Calculated properties

TaAu5 (space group C2/m, no. 12); MACE-MPA-0 (machine-learned potential) (remark: doubtful: it relaxed to a cell whose proportions differ from the given one's by over 8%); volume: 17.9 Å³ per atom
Pt6SiGe3 (space group C2/m, no. 12), uniaxial [100] strain of +1.6%; hybrid DFT (HSE06); volume: 15.8 Å³ per atom
rhombohedral Bi (space group R-3m), +3% uniaxial strain along [1-100]; DFT (PBEsol) (remark: doubtful: it relaxed to a cell whose proportions differ from the given one's by over 8%); volume: 34.3 Å³ per atom; vs expt.: unstrained Bi (R-3m): volume = 35.07 Å³/atom (78 K, diffraction)
Ba2Y2Li3Ag (space group I4mm, no. 107); hybrid DFT (HSE06); bulk modulus: 20 GPa
SnHfO3 (space group R3c, no. 161), cell parameters taken from ZnHfO3; hybrid DFT (HSE06); computed band gap: 2.78 eV
ZrMn2O6 (space group P-31m, no. 162), at a pressure of 2.5 GPa; MACE-MPA-0 (machine-learned potential) (remark: not the ground state); volume: 10.8 Å³ per atom
InAlPAs (space group Cm); evGW@r2SCAN; computed band gap: 2.11 eV
Sn4STe3 (space group C2/m); LC-ωPBE; computed smallest direct gap: 3.252 eV
V2CO (space group R3m); DFT (r2SCAN); density of states within about 0.2 eV of the Fermi level: 0.628 states/eV per atom; mean Fermi velocity: 3.255 10⁵ m/s; Drude plasma energy (mean over directions): 4.723 eV; Drude plasma energy (in the basal plane): 5.205 eV; Drude plasma energy (along c): 3.571 eV; resistivity times mean free path, ρλ (mean over directions): 8.130 10⁻¹⁶ Ω m²
Mg2CdZnSe4 (space group Pmm2); PBEsol+U; electron effective mass: 0.14 electron masses
Zr2TaRh (space group P4/mmm), on the lattice of Ti2TaRh; rev-vdW-DF2; computed band gap: 0.00 eV
Zr2Si3 (space group Fdd2, no. 43); vdW-DF2; density of states within about 0.2 eV of the Fermi level: 0.530 states/eV per atom
Sn5GeSi4C2 (space group Cm, no. 8), -1% equibiaxial strain in (001); hybrid DFT (HSE06); volume: 21.3 Å³ per atom
SrZn2Ge2 (space group P-3m1, no. 164), cell parameters taken from SrSn2Ge2; r2SCAN+D3(BJ); density of states within about 0.2 eV of the Fermi level: 0.589 states/eV per atom
LaCu2GeSi (space group I4mm); HSE12s; computed band gap: 0.00 eV
Ir2ZnAl (space group P4/mmm, no. 123); rev-vdW-DF2; volume: 13.7 Å³ per atom
Si5Ge3Sn2 (space group R3m, no. 160); r2SCAN+rVV10+SOC; density of states within about 0.2 eV of the Fermi level: 0.049 states/eV per atom
Ba2CaSe3 (space group P-3m1, no. 164); DFT (r2SCAN); formation energy: -2.33 eV per atom
chalcopyrite copper aluminum selenide (space group I-42d, no. 122), -1% equibiaxial strain in (100); DFT (r2SCAN) (remark: without LO-TO splitting); highest zone-center phonon: 369 cm⁻¹
HfTa3C4 (space group Pm-3m, no. 221); hybrid DFT (HSE06) (remark: doubtful: it includes the strain energy of another functional's geometry); formation energy: -0.83 eV per atom
AuMg4 (space group I4/mmm, no. 139); DFT (PBEsol); formation energy: -0.24 eV per atom
Sn2S2SeTe (space group P3m1, no. 156); optB88-vdW; volume: 27.0 Å³ per atom
2H-AuAlO2; HISS; computed band gap: 2.60 eV
SiGe (space group P63mc); GFN1-xTB (tight binding); volume: 23.1 Å³ per atom